Simulation summary

fcc cobalt, neutral point defect Hᵢ, periodic cell with 27 atoms; DFT-LDA; maximum host-atom displacement Δr_max: 0.038 Å
tetragonal WSi2 (space group I4/mmm); DFT-LDA; average DOS within approximately ±0.4 eV of the Fermi level: 0.124 states/eV per atom
Al₅P₂As₃(112̄0) surface (space group R3m, rhombohedral), slab thickness = 6.0 Å; SevenNet-0 (machine-learned potential); surface energy per unit area: 0.68 J m⁻²
lithium orthothiophosphate (space group I4̄2m, tetragonal); GGA-PBEsol; computed E_gap: 2.79 eV
ZrSi₅N₈ (space group I4̄, tetragonal), neutral point defect V_N (next to 3 Si), periodic cell with 28 atoms; TPSS; total magnetic moment per cell: 1 μ_B; largest local magnetic moment (spin contribution): 0.201 μ_B
Si₃Ge₂Sn (space group Imm2, orthorhombic), neutral point defect Hᵢ, 30-atom host supercell, chemical potentials taken from the elemental phases; GGA-PBEsol; defect formation energy: 1.30 eV
alpha-germanium monoselenide, two-dimensional structure, 4L; HSE06@PBE; computed E_gap: 1.32 eV; vs measured: GeSe (Pnma): band gap = 1.26 eV (nanostructure, 4 layers, diffuse reflectance)
La₂AlGaO₆ (space group R3̄, rhombohedral); GGA-PBEsol (remark: doubtful); reciprocal of the direction-averaged inverse hole effective mass: 1.633 m_0
AgO₄I (space group I4̄2m, tetragonal); GGA-PBEsol (remark: doubtful: it includes the strain energy of another functional's geometry); ΔHf: 0.07 eV per atom
beta-Si3N4 (space group P63/m), (0001) surface, 4.4 Å film; r²SCAN (remark: doubtful: it includes the strain energy of another functional's geometry); surface energy per unit area: 3.19 J m⁻²; vs measured: Si3N4 (phase not stated): mean surface energy = 1.8 J/m² (powder, clean, not oxidised)
TiPtSi₂ (space group Pmn2₁, orthorhombic); GGA-PBE; average DOS within approximately ±0.4 eV of the Fermi level: 0.423 states/eV per atom
LiSbSe2 (space group P21/m); GGA-PBE; crystallographic density Dx: 4.802 g/cm³; average nearest-neighbour interatomic distance: 2.659 Å; lattice parameter along the a axis: 5.810 Å; lattice parameter b: 5.748 Å; lattice constant c: 5.941 Å; cell angle beta (conventional cell): 92.30 °